Computed values

DFT-PBEsol gives Hf3GeO8 [I-42m] a bulk elastic modulus of 224 GPa. DFT-PBEsol gives PtCo2 [Cmcm] (under uniaxial strain of -1.2% in the [100] direction) an E_strain of 1.395 meV/atom and a uniaxial stress (tension positive) of -2.840 GPa. DFT-HSE06 gives MoZrSnSe6 [P3m1] (remark: doubtful: it includes the strain energy of another functional's geometry) an E_form of -0.69 eV/atom. PET-OMAD-S+D3(BJ) (machine-learned potential) predicts that SrIn2O4 [Ama2] (-0.75% biaxial strain in the (001) plane) has a V/N of 16.7 Å^3/atom. In experiments on unstrained SrIn2O4 (Pnma), the volume is 13.10 Å³/atom (diffraction). DFT-PBEsol predicts that AgCr6Se8 [R-3] has a N(E) within ~0.4 eV of EF of 0.679 states/eV per atom. DFT-r2SCAN predicts that AuAgRb2Cs2P2 [C2] ([010]–[100] shear strain: +1.2%) has a directionally averaged hole effective mass (harmonic mean) of 1.726 m_e, an E_strain of 0.052 meV/atom and a τ_shear of 0.037 GPa. WC predicts that AuRh3 [Pm-3m] (using the Pt3Au cell parameters) has a N(E) within ~0.2 eV of EF of 2.217 states/eV per atom and a mean Fermi velocity ⟨vF⟩ of 2.597 10⁵ m/s. PBEsol+SOC predicts that U3O8 [P-62m] (started as Amm2) (remark: doubtful) has a computed bandgap energy of 0.00 eV. In experiments on U3O8 (Amm2), the band gap is 1.89 eV (film, UV-vis spectroscopy). PET-OMAD-S (machine-learned potential) gives Si7Ge5 [Cm] a bulk elastic modulus of 92 GPa. DD-RSH-CAM gives SiF4 [C2/c] a computed bandgap energy of 16.06 eV. r2SCAN+rVV10 predicts that As4SeS2 [R-3m] has a Hill shear modulus of 22.84 GPa, a Young's modulus E in the Hill approximation of 57.18 GPa, an elastic constant C11 of 118.7 GPa, an elastic constant C12 of 43.39 GPa, an elastic constant C13 of 27.91 GPa and an elastic constant C33 of 25.53 GPa. WC gives GaCo2Ge [Fm-3m] a total magnetic moment per atom of 0.29 μB/atom. rSCAN gives IrFeAs [P-62m] (using the FeCoAs cell parameters) a total magnetic moment per atom of 0.71 μB/atom. DFT-r2SCAN gives Cs3KRb2Te6 [Imm2] (remark: doubtful: it includes the strain energy of another functional's geometry) an E_form of -0.99 eV/atom. DFT-PBEsol predicts that InB2NAs2 [P3m1] has a V/N of 13.8 Å^3/atom. RS-DDH predicts that CuSrSeF [P4/nmm] (+1.5% (001) biaxial strain, out-of-plane dimension fixed) has a computed bandgap energy of 2.45 eV. In experiments on CuSrSeF (P4/nmm), the band gap is 2.8 eV (film, UV-vis-NIR optical transmission). B3LYP gives Mg2Zn3Se3Te2 [Cm] a computed lowest direct band-gap energy E_dir of 2.642 eV. PET-OMat-S (machine-learned potential) gives TaNbB4 [Immm] a V/N of 9.3 Å^3/atom. r2SCAN+rVV10 predicts that PbS2O8 [C2/m] has an E_onset (α = 10 μm⁻¹) of 2.045 eV, a reflectivity at 589 nm of 21.67 %, a n at 589 nm of 2.606, a 589 nm extinction coefficient of 0.551 and a n at 193 nm of 1.649. rMGGAC predicts that Hf2NbCr3N6 [P3m1] (P = 7.5 GPa) has a N(E) within ~0.4 eV of EF of 0.218 states/eV per atom, a near-EF spin polarization of -28.53 % and a maximum atom-resolved spin moment of 2.590 Bohr magnetons. AM05 predicts that Zr2S3 [C2/m] (under uniaxial strain of -1.5% in the [100] direction) has a N(E) within ~0.2 eV of EF of 0.469 states/eV per atom. DFT-HSE06 gives CoPt2Fe3Mn2 [Pmm2] an E_form of -0.43 eV/atom. HSEsol predicts that Ni4Pt4RuFe [P4mm] (+0.75% biaxial strain parallel to (110)) has a N(E) within ~0.2 eV of EF of 0.421 states/eV per atom, a near-EF spin polarization of -21.36 % and a maximum atom-resolved spin moment of 3.412 Bohr magnetons. rVV10 gives Kr [Fm-3m] a V/N of 42.0 Å^3/atom. DFT-PBEsol predicts that Co2B [I4/mcm] (under uniaxial strain of -1% in the [110] direction) has a length of lattice vector a of 4.886 Å, a unit-cell parameter c of 4.198 Å, a crystal density of 8.528 g/cm3, a mean distance to the closest neighbouring atom of 2.099 Å, a shortest bond length from Co to its first coordination sphere of 2.094 Å and a longest Co bond length in the first coordination shell of 2.660 Å. As measured, unstrained Co2B (I4/mcm) has a = 5.014, c = 4.219 Å (Guinier powder XRD) and a density of 8100 kg/m³. DD-r2SCANH predicts that C10H6Se2 [P-1] (using the C10H6S2 cell parameters) has a computed lowest direct band-gap energy E_dir of 3.894 eV. r2SCAN+SOC gives Al5InAg [P4/mmm] a N(E) within ~0.2 eV of EF of 0.346 states/eV per atom. DFT-r2SCAN gives Pb3CdS3Se [R3m] (using the MgPb3S3Se cell parameters) a mean distance to the closest neighbouring atom of 2.894 Å and an average distance from the Cd site to its 6 nearest neighbors of 2.774 Å. MS-PBEl predicts that wolframite-type MoMnO4 (-2.25% (001) biaxial strain, out-of-plane dimension fixed) has a total magnetic moment per atom of 0.83 μB/atom. HSE06+D3 gives C4H6N2S2Sn [Pmmn] (P = 4 GPa) a V/N of 11.6 Å^3/atom. As measured, C4H6N2S2Sn (Pmmn) at ambient pressure has a volume of 13.92 Å³/atom (174 K, diffraction). sX-LDA predicts that ordered Zr0.75Ti0.25Se2 [Cmmm] (under uniaxial strain of +1.5% in the [010] direction) has a computed lowest direct band-gap energy E_dir of 0.265 eV. DFT-r2SCAN gives Ba2CaMgCd2Sb2As2 [Cm] a V/N of 29.9 Å^3/atom.